Simulation summary

Q: What does PBE+D3(BJ) give for SC16 AlAs?
A: The Poisson's ratio (Hill average) is 0.244, the Vickers hardness (empirical estimate) is 6.648 GPa, the longitudinal speed of sound in a polycrystal is 5.667 km/s, the transverse speed of sound in a polycrystal is 3.296 km/s and the elastic Debye temperature is 395.4 K.
Experimentally, AlAs (F-43m) has a Knoop hardness of 5 GPa and a longitudinal speed of sound of 5.7 km/s (approximate, derived from GaAs/AlAs superlattice line frequencies with elastic model, along growth axis, Raman folded acoustic phonons). Experimentally, AlAs (cubic, F-43m) has a Debye temperature of 417 K (300 K). Experimentally, AlAs (zincblende, F-43m) has a Poisson's ratio of 0.3.

Q: What does PBEsol give for KCaF3 (space group Pm-3m)?
A: The Poisson's ratio (Hill average) is 0.284, the longitudinal speed of sound in a polycrystal is 5.807 km/s, the transverse speed of sound in a polycrystal is 3.187 km/s and the elastic Debye temperature is 409.9 K.

Task: estimate the PBEsol result for B1 KI.
Answer: Poisson's ratio (Hill average) 0.285, longitudinal speed of sound in a polycrystal 2.524 km/s, transverse speed of sound in a polycrystal 1.384 km/s and elastic Debye temperature 131.2 K
In experiments on it, the Poisson's ratio is 0.3, the longitudinal speed of sound is 2.62 km/s (at 298 K), the transverse speed of sound is 1.371 km/s (NaCl structure, polycrystal, derived from elastic constants and density, VRH average) and the Debye temperature is 132 K (rocksalt, calorimetric, low-temperature limit).

Task: estimate the RPBE result for cubic SrZrO3 (space group Pm-3m).
Answer: Poisson's ratio (Hill average) 0.243, longitudinal speed of sound in a polycrystal 7.103 km/s, transverse speed of sound in a polycrystal 4.136 km/s and elastic Debye temperature 555.6 K
Measurements on SrZrO3 (Pnma) find a Poisson's ratio of 0.25.

Q: What does LAK give for cubic PbHfO3 (space group Pm-3m, #221)?
A: The Poisson's ratio (Hill average) is 0.272, the longitudinal speed of sound in a polycrystal is 5.486 km/s, the transverse speed of sound in a polycrystal is 3.070 km/s and the elastic Debye temperature is 419.6 K.

Task: estimate the AM05 result for AlB3P4 (space group P-43m).
Answer: Poisson's ratio (Hill average) 0.198, Vickers hardness (empirical estimate) 15.41 GPa, longitudinal speed of sound in a polycrystal 9.947 km/s, transverse speed of sound in a polycrystal 6.102 km/s and elastic Debye temperature 834.3 K

Task: estimate the LDA result for NaCu2 (space group Fd-3m, #227) (in the NaAg2 lattice).
Answer: Poisson's ratio (Hill average) -0.003, longitudinal speed of sound in a polycrystal 2.883 km/s, transverse speed of sound in a polycrystal 2.042 km/s and elastic Debye temperature 245.2 K

Q: What does PBEsol give for rhombohedral CsGeCl3 (space group R3m, #160) (in the CsGeBr3 lattice) (remark: doubtful)?
A: The Poisson's ratio (Hill average) is 0.126.

Task: estimate the r2SCAN result for cubic RuTe2.
Answer: Poisson's ratio (Hill average) 0.212, longitudinal speed of sound in a polycrystal 5.137 km/s, transverse speed of sound in a polycrystal 3.105 km/s and elastic Debye temperature 363.1 K

Task: estimate the rev-vdW-DF2 result for YAl2 (space group Fd-3m, #227).
Answer: Poisson's ratio (Hill average) 0.203, longitudinal speed of sound in a polycrystal 6.397 km/s, transverse speed of sound in a polycrystal 3.907 km/s and elastic Debye temperature 471.2 K
In experiments on YAl2 (Fd-3m), the Debye temperature is 289 K (MgCu2 type, from Bloch-Grüneisen fit to resistivity, Bloch-Grüneisen resistivity fit).

Q: What does PBEsol give for cubic SrNbO3 (in the BaNbO3 lattice)?
A: The Poisson's ratio (Hill average) is 0.284, the longitudinal speed of sound in a polycrystal is 6.780 km/s, the transverse speed of sound in a polycrystal is 3.721 km/s and the elastic Debye temperature is 518.5 K.

Q: What does PBEsol give for half-Heusler ThPtSn?
A: The Poisson's ratio (Hill average) is 0.332, the longitudinal speed of sound in a polycrystal is 3.910 km/s, the transverse speed of sound in a polycrystal is 1.962 km/s and the elastic Debye temperature is 222.7 K.

Q: What does LDA give for Na3SbS4 (space group I-43m, #217)?
A: The Poisson's ratio (Hill average) is 0.332, the longitudinal speed of sound in a polycrystal is 3.838 km/s, the transverse speed of sound in a polycrystal is 1.926 km/s and the elastic Debye temperature is 231.7 K.

Task: estimate the PBEsol result for Ba2PdWO6 (space group Fm-3m, #225).
Answer: Poisson's ratio (Hill average) 0.445

Q: What does PBE give for cubic Ba2BiTaO6 (space group Fm-3m, #225)?
A: The Poisson's ratio (Hill average) is 0.321, the longitudinal speed of sound in a polycrystal is 5.027 km/s, the transverse speed of sound in a polycrystal is 2.580 km/s and the elastic Debye temperature is 339.2 K.

Task: estimate the PBEsol result for MgIn3 (space group Pm-3m).
Answer: Poisson's ratio (Hill average) 0.404, longitudinal speed of sound in a polycrystal 3.050 km/s, transverse speed of sound in a polycrystal 1.222 km/s and elastic Debye temperature 143.8 K